Simulation summary

Compound, Symmetry, System, Method, Volume [Å³ per atom], measured
Hf3N4Sc, Pm-3m, -, PET-OMAD-S (machine-learned potential), 11.3, -
SiSn, Imm2, -, PBE, 29.7, -
CuGa2, P-3m1, -, WC, 14.9, CuGa2 (P4/mmm): volume = 15.59 Å³/atom (diffraction)
BN, P-6m2, -4.5% equibiaxial strain in (0001), LDA, 7.6, unstrained BN (F-43m): volume = 5.91 Å³/atom (diffraction)
9R Li, R-3m, -, MEAM (force field), 21.3, "volume = 21.06 Å³/atom (20 K, diffraction)"
sphalerite (SZn), -, -, PBEsol, 19.2, volume = 19.09 Å³/atom (diffraction)
In2Cu, P-3m1, -, PBEsol, 20.0, -
monoclinic ZrO2, P21/c, at 12 GPa, PBEsol, 10.8, ZrO2 (P21/c) at ambient pressure: volume = 11.74 Å³/atom (diffraction)
fluorite-type H2Lu, Fm-3m, -, PBEsol, 10.2, volume = 10.62 Å³/atom (diffraction)
CaCu2Si2, I4/mmm, -, PBEsol, 15.8, volume = 16.32 Å³/atom (diffraction)
α-Mg, -, -, SevenNet-0 (machine-learned potential), 23.0, volume = 23.24 Å³/atom (diffraction)
hexagonal B2Mg, -, -, PBE, 9.6, volume = 9.68 Å³/atom (diffraction)
chalcopyrite CuGaTe2, I-42d, -, PET-OMAD-S (machine-learned potential), 26.9, -
KSe3Ta, Pm-3m, -, PBEsol, 25.8, -
rock-salt LaTe, Fm-3m, -, MACE-MPA-0 (machine-learned potential), 34.1, volume = 33.22 Å³/atom (diffraction)
Pt, -, -, PBE, 15.6, volume = 15.09 Å³/atom (diffraction)
TaNbCN, P3m1, -, r²SCAN, 11.3, -
BGaPSb, P3m1, -, AM05, 19.3, -
MgSb2, I4/mcm, -, PBEsol, 24.7, -
MgZn2O3, I-4m2, -, LDA, 11.6, -
CuNaSi, P63/mmc, -, PBEsol, 19.5, -
NbRh, P4/mmm, -, LAK, 16.6, volume = 15.38 Å³/atom (diffraction)
BrCl3Li4, Pm-3m, -, PET-OMAD-S (machine-learned potential), 17.2, -
vacancy-ordered double perovskite Br6Rb2Sn, -, -, r²SCAN, 34.5, -
face-centered cubic Tc, -, -, PBEsol, 14.1, Tc (P63/mmc): volume = 14.30 Å³/atom (diffraction)
RhRu, P3m1, -, LDA, 13.2, -
AsMgNa, P4/nmm, -, PBEsol, 22.8, volume = 23.18 Å³/atom (diffraction)
AlNTi2, P63/mmc, -2.4% equibiaxial strain in (0001), PET-OMAD-S (machine-learned potential), 12.4, -
SeZn, -, -, Stillinger-Weber (force field), 22.8, volume = 22.76 Å³/atom (diffraction)
MgS3Zn2, P3m1, -, PBEsol, 20.3, -
galena (PbS), Fm-3m, at 3 GPa, LAK, 27.0, "PbS (Fm-3m) at ambient pressure: volume = 25.86 Å³/atom (120 K, diffraction)"
AlAs2B, R3m, at p = 10 GPa, PET-OMat-S (machine-learned potential), 16.9, -